Calculated properties

Q: What does r2SCAN give for ordered Ge0.25Si0.75 (Cc, #9)?
A: The minimum first-shell distance around Si is 2.317 Å and the largest Si–ligand distance in the first coordination shell is 2.446 Å.

Task: estimate the r2SCAN result for double perovskite AlH6K2Li.
Answer: total (electronic + ionic) dielectric constant 9.0

Q: What does PBEsol give for PbS4Sn2Zn (Cm, #8)?
A: The average volume per atom is 24.0 Å³/atom.

Task: estimate the r2SCAN result for In2RbSe4Tl (P-6m2, #187) (+2% biaxial strain in (10-10), no Poisson relaxation) (remark: without LO-TO splitting).
Answer: ω_max(Γ) 201 cm⁻¹

Task: estimate the r2SCAN result for Ti5MoN6 (P-3m1).
Answer: formation energy from the elements -1.66 eV atom⁻¹

Task: estimate the PBEsol result for Cs2HgSe (Fm-3m, #225).
Answer: formation energy from the elements -0.77 eV atom⁻¹

Q: What does HSE06 give for Cu6GeLi (P-6m2, #187)?
A: The calculated band gap E_g is 0.00 eV.

Task: estimate the r²SCAN+D3(BJ)+SOC result for AcBrMgSn (R-3m, #166) (remark: doubtful: it includes the strain energy of another functional's geometry).
Answer: formation energy from the elements -1.25 eV atom⁻¹

Task: estimate the PBE0 result for I4InNaRb2 (P2/m, #10) (under biaxial strain of -0.75% in the (100) plane).
Answer: calculated band gap E_g 4.13 eV

Task: estimate the HSE06 result for half-Heusler PtSnZr (under uniaxial strain of -1.5% in the [001] direction).
Answer: average volume per atom 21.3 Å³/atom

Task: estimate the PBEsol result for CGe3 (R-3m, #166).
Answer: average volume per atom 17.4 Å³/atom

Task: estimate the r2SCAN result for AgNiSc2 (P4/mmm, #123).
Answer: DOS within ~0.2 eV of E_F 0.721 states/eV per atom, mean carrier speed at the Fermi energy 4.736 10⁵ m/s, intraband plasma frequency ω_p (isotropic average) 5.585 eV, ω_p (basal plane) 5.591 eV, c-axis unscreened plasma energy 5.571 eV and mean ρ_0 × λ over crystal directions 8.801 10⁻¹⁶ Ω m²

Measurements on AlN (F-43m) find a band gap of 5.34 eV (zinc blende, indirect).
Task: estimate the GW (G0W0@HSE06) result for AlN (F-43m).
Answer: calculated band gap E_g 5.35 eV

Task: estimate the PBEsol result for RbScGeCl6 (P312) (-2.25% biaxial strain in the (10-10) plane, other dimensions held).
Answer: calculated minimum direct energy gap 3.079 eV

Task: estimate the HSE06 result for K2BaSnI6 (R3) (+0.8% uniaxial strain along [11-20]).
Answer: lowest optical-branch frequency at the BZ center (negative for an imaginary mode) 29.16 cm⁻¹

Q: What does MACE-MPA-0 (machine-learned potential) give for CNO2Y4 (I4/mmm, #139)?
A: The formation energy from the elements is -2.12 eV atom⁻¹.

Task: estimate the LDA result for Ba2Bi3 (Immm).
Answer: DOS within ~0.2 eV of E_F 0.478 states/eV per atom

Q: What does MS-PBEl give for CdLa2VO6 (R-3) (on the lattice of MgLa2VO6)?
A: The largest local spin magnetic moment μ_spin is 0.916 μ_B.

Q: What does HSE06 give for Ti3C (Cmmm)?
A: The calculated band gap E_g is 0.00 eV.

Experiment gives LaTe2 (P4/nmm) a volume of 31.74 Å³/atom (diffraction).
Q: What does MACE-MPA-0 (machine-learned potential) give for LaTe2 (Pmmn, #59)?
A: The average volume per atom is 32.1 Å³/atom.

Q: What does PET-MAD-S 1.6 (machine-learned potential) give for HfMoS3Te (P3m1) (remark: doubtful: it includes the strain energy of another functional's geometry)?
A: The formation energy from the elements is -1.09 eV atom⁻¹.

Q: What does MS1 give for As4BGaIn2 (Pmm2, #25) (remark: doubtful: the cell isn't fully relaxed)?
A: The formation energy from the elements is -0.06 eV atom⁻¹.

Q: What does PBEsol give for AlMo4 (I4/m, #87)?
A: The average volume per atom is 15.1 Å³/atom.

Task: estimate the MACE-MPA-0 (machine-learned potential) result for Cu4KO4Rb3 (Imm2, #44).
Answer: Hill-averaged shear modulus G_H 9.37 GPa, Hill-averaged Young's modulus 25.23 GPa, maximum zone-centre vibrational frequency of the computational cell 594.9 cm⁻¹, mixing energy relative to KCuO and RbCuO in the Cmcm structure 3.733 meV/atom, Poisson's ratio (Hill) 0.345 and longitudinal wave velocity of the polycrystalline aggregate 3.339 km/s